DFT results

NaCrVF6 (P42nm, #102) / DFT-PBE / calculated band gap: 0.0 eV
Cs2CdTeI2 (Imm2, #44) / r2SCAN+rVV10 / ΔEf: -1.2 eV per atom
CoMnO3 (C2/m) / hybrid DFT (HSE06) / HSE06 band gap: 0.68 eV
Mn2Be17 (P-6m2, #187) / DFT (r2SCAN) / net magnetic moment μ: 0.0 μB per atom
tetragonal strontium magnesium molybdate / G0W0@r2SCAN / min. Eg^dir (G0W0, r2SCAN start): 4.05 eV / Eg,dir − Eg (G0W0 on r2SCAN): 0.01 eV; vs experimental value: band gap = 2.7 eV (powder, diffuse reflectance)
Cs2TlI7 (I4/mmm, #139) / r2SCAN+rVV10 / D_calc: 4.50 g/cm3 / atomisation energy per atom: 2.19 eV per atom
NaIrPtP2 (P3121, #152) / DFT-PBE / D_calc: 8.38 g/cm3 / atomisation energy per atom: 4.74 eV per atom / total density of states (TDOS) at EF: 0.15 per eV per atom
VTcCl6 (P-1) / r2SCAN+U / calculated band gap: 1.0 eV
(NH4)2RuCl6 (I4/mmm, #139) / r2SCAN+rVV10 / net magnetic moment μ: 0.0 μB per atom
Sb2AsS2 (C2/m, #12) / r2SCAN+D4 / D_calc: 5.15 g/cm3 / energy relative to competing phases: -8 meV/atom; vs experimental value: density = 5.21 g/cm³ (pääkkönenite, calculated from X-ray cell)
LiNbO3-type zinc metastannate / DFT (r2SCAN) / bulk modulus B0: 195 GPa
hexachloroethane (C2/m, #12) / r2SCAN+rVV10 / mean atomic volume: 22 A^3/atom; vs experimental value: C2Cl6 (Pnma): volume = 23.52 Å³/atom (296 K, diffraction)
sulvanite copper niobium selenide / r2SCAN+rVV10 / net magnetic moment μ: 0.0 μB per atom
SrCdHf2O6 (Imm2, #44) / r2SCAN+rVV10 / ΔEf: -3.3 eV per atom
TbIn6Al (Fm-3m, #225) / DFT (r2SCAN) / mean atomic volume: 25 A^3/atom
Pb2TiReO6 (I4/m) / DFT (r2SCAN) / D_calc: 9.91 g/cm3 / energy relative to competing phases: 55 meV/atom / atomisation energy per atom: 5.45 eV per atom